PBE0 gives Ga$_{2}$PAs (space group No. 156) a computed smallest direct gap of 2.315 eV. In the lab, GaP0.5As0.5 (alloy, F-43m) shows a smallest direct gap of 2.04 eV (polycrystal, 1e+17 carriers per cm³, 300 K, electroreflectance).
revTPSS predicts that HfSn$_{2}$SiO$_{8}$ (space group No. 65) (under biaxial strain of +3% in the (001) plane) has a computed smallest direct gap of 1.847 eV.
PBE+D3(BJ) gives In3GaP4 (space group P-43m) (-3.6% uniaxial strain along [110], other dimensions held) a computed smallest direct gap of 0.856 eV. When In0.75Ga0.25P (P63mc) is measured, the band gap is 1.6 eV (nanostructure, 10 K, photoluminescence assigned to band-to-band emission).
HSE gives layered lithium cobalt oxide a computed smallest direct gap of 4.307 eV.
GW (G0W0@PBE) gives Mo$_{2}$Se$_{3}$Te (space group No. 156) (under biaxial strain of -1% in the (0001) plane) a computed smallest direct gap of 1.591 eV. When Mo2Se3Te (alloy, P63/mmc) is measured, the optical gap is 1.42 eV (1 layer, photoluminescence peak).
RPBE gives CaAgPO$_{4}$ (space group No. 63) a computed smallest direct gap of 3.106 eV.
SCAN gives TlTaO4 (space group Cmc21) a computed smallest direct gap of 1.167 eV.
GGA-PBE predicts that Zr$_{3}$HfO$_{8}$ (space group No. 123) (6 GPa) has a computed smallest direct gap of 3.450 eV.
GGA-PBEsol predicts that chalcopyrite AgInS$_{2}$ has a computed smallest direct gap of 0.250 eV. In experiments on it, the band gap is 1.9 eV (chalcopyrite).
HSEsol gives HfSiO4 (space group P-6m2) a computed smallest direct gap of 6.383 eV.
HSE06@PBE predicts that MgHgI4 (space group P-4m2) (-0.75% biaxial strain in the (001) plane) has a computed smallest direct gap of 2.710 eV.
HSE06@PBE predicts that PbGeSTe (space group No. 160) has a computed smallest direct gap of 1.150 eV.
GW (G0W0@PBE) predicts that W$_{2}$Se$_{3}$Te (space group No. 156) (under biaxial strain of -0.5% in the (0001) plane) has a computed smallest direct gap of 1.587 eV.
PBE0 gives K$_{3}$P (space group No. 194) (sheared by +3.6% between the [1$\bar{1}$00] and [0001] axes) a computed smallest direct gap of 1.596 eV.
LDA predicts that hexagonal La$_{2}$O$_{3}$ (under biaxial strain of -1.6% in the (0001) plane) has a computed smallest direct gap of 3.799 eV. In experiments on La2O3 (C-form, Ia-3), the optical gap is 5.6 eV (film, onset of strong absorption, UV absorption edge).
HSE predicts that Cu2InGaO4 (space group P-3m1) (+2% uniaxial strain along [0001]) has a computed smallest direct gap of 2.868 eV.